First-principles data

Al2 Ba6 In1 Sn3 (Cm)
functional: vdW-DF
remark: doubtful: it includes the strain energy of another functional's geometry
formation energy: -0.38 eV per atom

NiCu3Al3 (R3m), (11-20) surface, 6.7 Å film
functional: HSE06
density of states within about 0.2 eV of the Fermi level: 0.312 states/eV per atom

Mn3 Nb2 Pd1 (P6₃/mmc), Pd-site Li, 1 in 6
functional: HISS
remark: doubtful: the average over energy may be far from the value at the Fermi level itself, and can even change the other way
density of states within about 0.4 eV of the Fermi level: 0.658 states/eV per atom

TiNbSi (Ima2)
functional: HSE06
calculated band gap: 0.00 eV

Y5Si3 (P63/mcm), Ba substituting for Y (15-fold site), 1 in 20
functional: LDA
density of states within about 0.4 eV of the Fermi level: 0.710 states/eV per atom

Al1 As1 In5 N5 (P1), neutral O at an interstitial site, 24-atom cell
functional: mBEEF
density of states within about 0.4 eV of the Fermi level: 0.057 states/eV per atom

Ta5Co (C2/m)
functional: EAM (force field)
shear modulus (Hill average): 54.44 GPa
Young's modulus (Hill average): 147.2 GPa
Poisson's ratio (Hill average): 0.352
longitudinal speed of sound in a polycrystal: 3.876 km/s
transverse speed of sound in a polycrystal: 1.853 km/s
elastic Debye temperature: 242.2 K

Cu1 In3 Pd12 (P4/mmm), In-site Cd (site 1 of 2), 1 in 6
functional: r2SCAN
lattice constant a: 3.997 Å
lattice constant c: 15.53 Å
mean distance from the doped site to its 12 nearest neighbours: 2.833 Å
change in volume per atom: -0.068 %

Pb1 S5 Sr4 (I4/mmm)
functional: HISS
calculated smallest direct gap: 2.170 eV

tetragonal CePdAl₃(100), 4.3 Å film
functional: r2SCAN
mean distance to the nearest neighbour: 2.627 Å
distance between the film's outermost nuclei: 2.464 Å
shortest distance between two atoms: 2.476 Å

Cu1 H2 O5 Se1 (P1̄), neutral F at an interstitial site, 36-atom cell
functional: r2SCANh
calculated gap between filled and empty levels: 0.873 eV
net spin moment of the cell: 3 μB
largest spin moment on one atom: 0.842 μB

Co4 Cu9 Ru1 (P6̄m2), Cu-site Ag (site 4 of 5), 11.1% Ag
functional: PBEsol
lattice constant a: 2.541 Å
lattice constant c: 29.41 Å
mean distance from the doped site to its 12 nearest neighbours: 2.643 Å
change in volume per atom: 3.877 %

Na3H2I, (100) film, about 9 Å thick (on the ordered crystal's own axes), with K for the outermost Na
functional: HISS
electron affinity: 0.67 eV

Ir5 W4 Zn1(101) (P4/mmm), 11.0 Å film
functional: r2SCAN+SOC
work function: 4.50 eV

C1 Mo1 N1 Ti1 (P6₃mc)
functional: PBEsol
lattice constant a: 2.887 Å
lattice constant c: 11.10 Å

As5 Au1 Sr8 (I4̄), neutral C at an interstitial site, 28-atom cell
functional: RS-DDH
calculated widest gap near the Fermi level: 0.872 eV
calculated gap between filled and empty levels: 0.872 eV

ScCuSSe (C2/m), (100) surface, 18.6 Å film
functional: LDA
ionization potential: 4.90 eV

GaS (R-3m), Ti substituting for Ga, 1 in 14
functional: HSE06+D3(BJ)
calculated gap between filled and empty levels: 1.890 eV
net spin moment of the cell: 1 μB
largest spin moment on one atom: 0.871 μB

Sr2ZnGe2OS6 (P-421m), Bi substituting for S (next to 1 Ge), 1 in 12
functional: HSE06
remark: doubtful: a hybrid seldom loses a moment, so this one has probably kept a false state from its start
calculated widest gap near the Fermi level: 0.971 eV
calculated gap between filled and empty levels: 0.000 eV
net spin moment of the cell: 0.000 μB
largest spin moment on one atom: 0.000 μB
lab value: undoped Sr2ZnGe2OS6 (tetragonal, P-421m): band gap 3.3 eV

As2 O1 Se2 (C2/m)
functional: SOGGA
mean electron effective mass: 0.43 electron masses

dilead molybdate (I4mm)
functional: r2SCAN+rVV10
volume: 17.9 Å³ per atom
lab value: Pb2MoO5 (C2/m): volume 17.19 Å³/atom (293 K, diffraction)

Sn4Ge9Si3 (P1)
functional: PBEsol+D3(BJ)
calculated gap between filled and empty levels: 0.000 eV

D022 TaPd₃ (I4/mmm), Pd-site Re (site 2 of 2), 3.7% Re
functional: PBEsol
density of states within about 0.4 eV of the Fermi level: 0.507 states/eV per atom

YbNi2 (Fd-3m), neutral Ni-on-Yb antisite, 24-atom cell, Yb-rich
functional: PET-OMat-S (machine-learned potential)
formation energy: 1.80 eV